Simulation summary

We ran DFT (PBEsol) on Fe5Ni3 (C2, No. 5) (-4.5% axial strain in the [010] direction) and found that its V/N is 10.8 Å^3/atom.
When Cd5Mg3O8 (Pm, No. 6) is calculated with MACE-MPA-0 (machine-learned potential), the V/N is 15.0 Å^3/atom.
We ran PET-OMat-S (machine-learned potential) on GaSTeTl (Pm, No. 6) (remark: doubtful: it relaxed to a cell whose proportions differ from the given one's by over 8%) and found that its V/N is 30.6 Å^3/atom.
When BaCaHf2O6 (Pmm2) is calculated with SevenNet-0 (machine-learned potential), the V/N is 14.4 Å^3/atom.
Measurements on NOTa (P21/c) find a volume of 10.66 Å³/atom (diffraction). When baddeleyite-type NOTa is calculated with DFT (r2SCAN), the V/N is 10.7 Å^3/atom.
We ran MACE-MPA-0 (machine-learned potential) on RuNiGe2 (P21) (at 12 GPa) and found that its V/N is 12.8 Å^3/atom.
We ran optB88-vdW on HgPb4Pd (I422, No. 97) (+1% axial strain in the [001] direction) and found that its V/N is 27.2 Å^3/atom.
When GeN8Si3Zn4 (P-4, No. 81) (-0.8% isotropic strain within the (110) plane) is calculated with DFT (r2SCAN), the V/N is 10.4 Å^3/atom.
When O6Pb2SnTi (P4mm, No. 99) is calculated with DFT (PBE), the V/N is 14.7 Å^3/atom.
When S3SeZn4 (Pm, No. 6) (+1.5% axial strain in the [001] direction) is calculated with DFT (PBEsol), the V/N is 20.1 Å^3/atom.
We ran DFT (PBE) on Ge3O8Si (Cc, No. 9) and found that its V/N is 9.3 Å^3/atom.
We ran DFT (PBE) on LaNaO6Zr2 (Pmm2, No. 25) (at a pressure of 6 GPa) and found that its V/N is 13.8 Å^3/atom.
We ran DFT (PBE) on MgO6Zn5 (Cm, No. 8) (-0.8% isotropic strain within the (001) plane) and found that its V/N is 12.3 Å^3/atom.
When Al3AsP2 (Imm2, No. 44) (-2.25% axial strain in the [001] direction) is calculated with DFT (PBEsol), the V/N is 21.1 Å^3/atom.
In the lab, unstrained Se (P3221) shows a volume of 27.10 Å³/atom (diffraction). When Se (selenium) (P3121, No. 152) (+2.4% isotropic strain within the (0001) plane) is calculated with PET-OMat-S+D3(BJ) (machine-learned potential), the V/N is 26.1 Å^3/atom.
When Ti3Zn (Pm-3m, No. 221) is calculated with DFT (r2SCAN), the V/N is 16.0 Å^3/atom.